Computed values

Task: estimate the PET-MAD-S 1.6 (machine-learned potential) result for InAgBr2 (space group R3m, #160).
Answer: cell volume per atom 37.7 Å3/atom

Q: What does rev-vdW-DF2 give for AlGaCO (space group R3m, #160) (at a pressure of 20 GPa)?
A: The cell volume per atom is 10.7 Å3/atom.

Task: estimate the PBEsol result for CaMnIrP2 (space group I-4m2, #119) (at the lattice parameters of CaMnCoP2).
Answer: electronic density of states near the Fermi level (within about 0.2 eV) 0.565 states/eV per atom

Task: estimate the PBEsol result for CuPt-ordered InGaP2 (space group R3m) (+0.5% uniaxial strain along [0001]).
Answer: hole effective mass mh* harmonically averaged over directions 0.155 m₀, energy difference ΔE with respect to the unstrained lattice 0.211 meV per atom and uniaxial stress σ (positive in tension) 0.658 GPa

Task: estimate the r²SCAN result for xenotime YPO4 (space group I41/amd) (+6.75% shear strain between [100] and [001]) (remark: without LO-TO splitting).
Answer: top zone-centre optical mode 1065 1/cm
In the lab, unstrained YPO4 (I41/amd) shows a highest zone-centre phonon of 1058 cm⁻¹ (Raman).

Task: estimate the PBEsol result for Si3Ge3N8 (space group Pm) (-1.5% biaxial strain in the (001) plane).
Answer: cell volume per atom 11.2 Å3/atom

Task: estimate the MS2 result for bcc In (uniaxial strain ∥ [111]: -2%).
Answer: electronic density of states near the Fermi level (within about 0.2 eV) 0.451 states/eV per atom, average band velocity magnitude at EF 15.73 10⁵ m/s, energy difference ΔE with respect to the unstrained lattice 0.449 meV per atom and uniaxial stress σ (positive in tension) -0.283 GPa

Task: estimate the rev-vdW-DF2 result for 2H-WS2 (space group P6_3/mmc, #194).
Answer: hole effective mass mh* harmonically averaged over directions 0.685 m₀
Measurements on WS2 (single layer, P63/mmc) find a hole mass of 0.39 m_e (monolayer, film, 300 K, parabolic fit of ARPES bands).

Q: What does PBE give for Hf2CSi (space group R-3m)?
A: The electronic density of states near the Fermi level (within about 0.2 eV) is 0.353 states/eV per atom and the average band velocity magnitude at EF is 5.949 10⁵ m/s.

Task: estimate the PET-MAD-S 1.6 (machine-learned potential) result for MgCu2PbTe4 (space group I-4, #82).
Answer: cell volume per atom 31.0 Å3/atom

Q: What does PBEsol give for FeSe (space group P6_3/mmc, #194) (uniaxial strain ∥ [1-100]: -1.5%)?
A: The magnetic moment is 0.89 Bohr magnetons per atom.

Task: estimate the LDA result for HfZr2O6 (space group P-3m1, #164).
Answer: calculated band gap 3.31 eV

Q: What does HSE06@PBE give for CdSO4 (space group Cmcm, #63)?
A: The calculated band gap is 5.19 eV.

Task: estimate the PBEsol result for NiCoPt2 (space group Cmmm, #65) (ε_biax = +2% in the (010) plane).
Answer: maximum distance from Ni to its first-shell neighbors 2.726 Å and εzz (z normal to the (010) plane) -2.378 %

Q: What does PBE give for ZrTiNbN3 (space group Imm2, #44) (ε_biax = +1.6% in the (001) plane)?
A: The maximum distance from N to its first-shell neighbors is 2.273 Å and the εzz (z normal to the (001) plane) is -1.270 %.

Q: What does PBEsol give for PbGeSeTe (space group R3m)?
A: The effective mass of electrons is 0.14 m₀.